Calculated properties

AlSbTe₃, 2D sheet; PBEsol; computed band gap: 0.23 eV
InN; HSE06; computed band gap: 0.57 eV [observed: band gap 0.7 eV (300 K, direct)]
LuPO₄ [P6₂22]; HSE06@PBE; computed band gap: 7.19 eV [observed: LuPO4 (I41/amd): band gap 8.27 eV (approximate)]
SnPbSTe [C2/m], uniaxial strain ε = +1% along [010]; HSE06; computed band gap: 0.45 eV
SnSi₃C₂Ge₂ [P3m1], (0001) plane strained biaxially by -1%; GFN1-xTB (tight binding); computed band gap: 0.00 eV
Sn₂GeSiO₈ [Cmm2]; PBE0@PBE; computed band gap: 3.65 eV
α-PbO2-type SnO2 [Pbcn]; PBE0; computed band gap: 3.82 eV [observed: SnO2 (Pbcn): band gap 3.74 eV (film, optical transmission)]
Ta6NbC7 [Immm], +2% biaxial strain in the (010) plane; PBEsol; computed band gap: 0.00 eV
BaPbSn2O6 [Pmm2]; HSE06; computed band gap: 2.74 eV
CaGaSiH [P3m1]; WC; computed band gap: 0.18 eV
Ga₂Ag₂SSe₃ [P3m1]; HSEsol; computed band gap: 0.00 eV
alpha-NaS [P6̄2m], uniaxial strain ε = +1% along [112̄0]; GLLB-SC; computed band gap: 2.07 eV